First-principles data

[PBE] W2B (I4/mcm), -2% biaxial strain in the (001) plane: lattice constant a = 5.470 Å, lattice constant c = 4.881 Å, density = 17.21 g/cm³, mean distance to the nearest neighbour = 2.368 Å, shortest distance from B to its first shell of neighbours = 2.368 Å, longest distance from B to its first shell of neighbours = 2.441 Å [measured: unstrained W2B (CuAl2 type (C16), I4/mcm): a = 5.56, c = 4.74 Å; unstrained W2B (I4/mcm): density 17.09 g/cm³]
[PBEsol] Na2GeO3 (Cmc21), +0.75% biaxial strain in the (001) plane: lattice constant a = 10.97 Å, lattice constant b = 6.315 Å, lattice constant c = 4.886 Å, density = 3.268 g/cm³, mean distance to the nearest neighbour = 1.943 Å, shortest distance from O to its first shell of neighbours = 1.732 Å [measured: Na2GeO3 (Cmc21): a = 10.845, b = 6.224, c = 4.918 Å (diffraction, on the paper's own axes); unstrained Na2GeO3 (orthorhombic, Cmc21): density 3.31 g/cm³]
[PBE] GaN, at 3 GPa: lattice constant a = 3.201 Å, lattice constant c = 5.215 Å, density = 6.010 g/cm³, mean distance to the nearest neighbour = 1.957 Å, shortest distance from Ga to its first shell of neighbours = 1.957 Å, longest distance from Ga to its first shell of neighbours = 1.964 Å [measured: GaN (hexagonal, P63mc) at ambient pressure: a = 3.189, c = 5.185 Å; GaN (wurtzite, P63mc) at ambient pressure: density 6.15 g/cm³]
[r2SCAN] YB3O6 (Ibam), +2.4% biaxial strain in the (100) plane: lattice constant a = 5.967 Å, lattice constant b = 8.527 Å, lattice constant c = 7.946 Å, density = 3.571 g/cm³, mean distance to the nearest neighbour = 1.483 Å, shortest distance from B to its first shell of neighbours = 1.339 Å
[PBE] cristobalite-type GeO2 (P41212), -0.8% biaxial strain in the (001) plane: lattice constant a = 5.038 Å, lattice constant c = 7.345 Å, density = 3.728 g/cm³, mean distance to the nearest neighbour = 1.780 Å, shortest distance from Ge to its first shell of neighbours = 1.780 Å, longest distance from Ge to its first shell of neighbours = 1.784 Å [measured: unstrained GeO2 (tetragonal, P42/mnm): density 6.239 g/cm³ (298 K); unstrained GeO2 (α-cristobalite type, P41212): a = 4.99, c = 7.06 Å]
[PBEsol] LiAlS2 (Pmmm): lattice constant a = 3.333 Å, lattice constant b = 3.813 Å, lattice constant c = 6.611 Å, density = 1.938 g/cm³, mean distance to the nearest neighbour = 2.367 Å
[PBE] BaMgC2O6 (R-3c): lattice constant a = 5.056 Å, lattice constant c = 34.37 Å, density = 3.688 g/cm³, mean distance to the nearest neighbour = 1.525 Å, shortest distance from O to its first shell of neighbours = 1.298 Å, longest distance from O to its first shell of neighbours = 1.298 Å [measured: a = 5.021, c = 33.581 Å (single crystal, 293 K, single-crystal X-ray diffraction); BaMgC2O6 (norsethite): density 3.84 g/cm³]
[PBEsol] Sn2CGe (P63mc), +1% biaxial strain in the (0001) plane: lattice constant a = 3.937 Å, lattice constant c = 13.18 Å, density = 6.045 g/cm³, mean distance to the nearest neighbour = 2.322 Å, shortest distance from C to its first shell of neighbours = 2.197 Å, longest distance from C to its first shell of neighbours = 2.351 Å
[PBEsol] HfAu2 (I4/mmm), at 8 GPa: lattice constant a = 3.465 Å, lattice constant c = 8.570 Å, density = 18.48 g/cm³, mean distance to the nearest neighbour = 2.830 Å, shortest distance from Hf to its first shell of neighbours = 2.842 Å, longest distance from Hf to its first shell of neighbours = 2.846 Å [measured: HfAu2 (MoSi2 type, I4/mmm) at ambient pressure: a = 3.52 Å]
[r2SCAN] TaNb4N5 (Amm2): lattice constant a = 2.879 Å, lattice constant b = 2.951 Å, lattice constant c = 25.55 Å, density = 9.526 g/cm³, mean distance to the nearest neighbour = 2.225 Å, shortest distance from N to its first shell of neighbours = 2.209 Å
[PBE+D3(BJ)] Ge2CO2 (I-4m2): lattice constant a = 3.131 Å, lattice constant c = 12.41 Å, density = 5.168 g/cm³, mean distance to the nearest neighbour = 1.846 Å, shortest distance from Ge to its first shell of neighbours = 1.823 Å, longest distance from Ge to its first shell of neighbours = 1.941 Å
[PBEsol] TiTaGe2 (Pmm2), +3.6% biaxial strain in the (001) plane: lattice constant a = 3.065 Å, lattice constant b = 4.362 Å, lattice constant c = 4.965 Å, density = 9.356 g/cm³, mean distance to the nearest neighbour = 2.755 Å, shortest distance from Ta to its first shell of neighbours = 2.767 Å